Simulation summary

We ran LAK on Nd2Te3 (space group Pnma) (on the r2SCAN+rVV10 structure) (remark: 4f levels left out) and found that its computed minimum direct energy gap is 0.24 eV. In experiments on Nd2Te3 (Th3P4 type, I-43d), the band gap is 0.6 eV.

We ran G₀W₀@r2SCAN on SnGeS3 (space group P21/c) (geometry optimized at the r²SCAN+rVV10 level) and found that its computed minimum direct energy gap is 2.72 eV. In the lab, it shows a band gap of 2.23 eV.

When rock-salt SrTe (space group Fm-3m) is calculated with HSE06 hybrid DFT, the computed minimum direct energy gap is 3.27 eV. Experiment gives it a smallest direct gap of 3.6 eV (optical spectroscopy).

When CsTa3O6(SeO3)2 (space group P-3m1) is calculated with r2SCAN+rVV10, the computed minimum direct energy gap is 3.17 eV.

When demicheleite-(Br) (bismuth sulfobromide) (geometry optimized at the r²SCAN+rVV10 level) is calculated with QSGW, the computed minimum direct energy gap is 3.41 eV. Experiment gives BiSBr (Pnma) a smallest direct gap of 2.03 eV (film, photothermal deflection spectroscopy).

When Tl3AsSe3 (space group R3m) is calculated with B3LYP (remark: it relaxed far from the starting structure), the computed minimum direct energy gap is 2.55 eV. Experiment gives it a band gap of 1.3 eV.

We ran PBE0 on EuCdGeSe4 (space group Ama2) and found that its computed minimum direct energy gap is 2.59 eV. As measured, it has a band gap of 2.25 eV (orthorhombic).

When α-Al2O3 (space group R-3c) (on the r2SCAN structure) is calculated with r2SCAN0, the computed minimum direct energy gap is 9.45 eV. When Al2O3 (R-3c) is measured, the band gap is 8.8 eV (α, 300 K).

When beta-silver telluride (space group P21/c) is calculated with r2SCAN0, the computed minimum direct energy gap is 0.90 eV.

When AlVTe2O8 (space group P21/c) is calculated with revPBE (remark: it relaxed far from the starting structure), the computed minimum direct energy gap is 3.01 eV. In the lab, AlVTe2O8 (P21/c) shows a band gap of 2.9 eV (UV-vis diffuse reflectance).

We ran HLE17 on cobalt diphosphide (space group P21/c) (at the r2SCAN geometry) and found that its computed minimum direct energy gap is 0.32 eV. Measurements on it find a band gap of 0.34 eV (powder, temperature dependence of resistivity).

When ThOSe (space group P4/nmm) (on the r2SCAN structure) is calculated with CAM-B3LYP, the computed minimum direct energy gap is 4.41 eV. When ThOSe (P4/nmm) is measured, the band gap is 1.65 eV (single crystal, single-crystal optical absorption).

When Tl2CdSnSe4 (space group I-42m) (geometry optimized at the r²SCAN+rVV10 level) is calculated with r2SCANh, the computed minimum direct energy gap is 1.36 eV. When Tl2CdSnSe4 (I-42m) is measured, the band gap is 1.32 eV (300 K, optical absorption).

We ran r2SCANh on K2Sn2S5 (space group C2/c) (geometry optimized at the r²SCAN+rVV10 level) and found that its computed minimum direct energy gap is 2.70 eV.

When zinc phosphorus trisulfide (space group C2/m) (geometry optimized at the r²SCAN+rVV10 level) is calculated with G₀W₀@r2SCAN, plus r2SCAN's shift by spin-orbit coupling, the computed minimum direct energy gap is 3.93 eV.

We ran evGW0 on α-strontium aluminate (at the r2SCAN geometry) and found that its computed minimum direct energy gap is 7.76 eV. When it is measured, the band gap is 6.5 eV.

When rock salt barium sulfide (space group Fm-3m) is calculated with revPBE, the computed minimum direct energy gap is 2.51 eV. Measurements on it find a smallest direct gap of 3.94 eV (NaCl structure, 2 K, at X).

When Cs2Hg3I8 (space group Cm) is calculated with r2SCANh, the computed minimum direct energy gap is 2.74 eV.

When rhombohedral boron carbide is calculated with r2SCAN0, the computed minimum direct energy gap is 3.44 eV. In the lab, it shows a band gap of 2.09 eV (optical measurements).

We ran HLE17 on BaCuTeF (space group P4/nmm) (at the r2SCAN geometry) and found that its computed minimum direct energy gap is 1.81 eV. In the lab, it shows a band gap of 2.3 eV (P4/nmm, 298 K, bulk).

When B6P (space group R-3m) is calculated with r2SCANh, the computed minimum direct energy gap is 3.37 eV.

We ran B3LYP on B1 magnesium oxide (at the r2SCAN geometry) and found that its computed minimum direct energy gap is 7.06 eV. As measured, it has a band gap of 7.8 eV.

When ZnAl2O4 spinel (space group Fd-3m) (on the r2SCAN structure) is calculated with G₀W₀@PBE, the computed minimum direct energy gap is 6.85 eV.

We ran HSEsol on orthorhombic neodymium gallate (remark: 4f levels left out) and found that its computed minimum direct energy gap is 5.91 eV. In the lab, it shows a smallest direct gap of 6.29 eV (generalized ellipsometry).

We ran G₀W₀@PBE on Ba2YInSe5 (space group Cmc21) (geometry optimized at the r²SCAN+rVV10 level) and found that its computed minimum direct energy gap is 2.25 eV. In the lab, it shows a band gap of 2.31 eV (powder, diffuse reflectance).

We ran HSE06 hybrid DFT on zinc cobaltite (space group Fd-3m) (geometry optimized at the r²SCAN+U level) and found that its computed minimum direct energy gap is 4.04 eV. In experiments on ZnCo2O4 (Fd-3m), the optical gap is 2.26 eV (film, optical transmission).

We ran CAM-B3LYP on Li2In2GeS6 (space group Cc) (on the r2SCAN structure) and found that its computed minimum direct energy gap is 5.88 eV. In experiments on it, the band gap is 3.45 eV.

When orthorhombic calcium silicon nitride is calculated with HSE06 hybrid DFT, the computed minimum direct energy gap is 4.76 eV. As measured, it has an optical gap of 4.16 eV (orthorhombic, approximate value, diffuse reflection spectrum).

We ran r2SCAN0 on yttrium orthovanadate (space group I41/amd) (at the r2SCAN geometry) and found that its computed minimum direct energy gap is 5.55 eV. In experiments on it, the optical gap is 4.0 eV (absorption edge, approximate).

We ran B3LYP on c-silicon (at the r2SCAN geometry) and found that its computed minimum direct energy gap is 3.83 eV. In experiments on it, the smallest direct gap is 3.38 eV (298 K, approximate, transition at zone centre, electromodulation reflectance).

We ran HSE06 hybrid DFT on geikielite (MgTiO3) (space group R-3) and found that its computed minimum direct energy gap is 5.40 eV. When it is measured, the band gap is 3.7 eV (geikielite).

When ThOTe (space group P4/nmm) (on the r2SCAN structure) is calculated with DD-RSH-CAM with spin-orbit coupling (remark: it relaxed far from the starting structure), the computed minimum direct energy gap is 1.22 eV. Experiment gives it an optical gap of 1.45 eV (at an unstated temperature, by optical absorption, on a single crystal).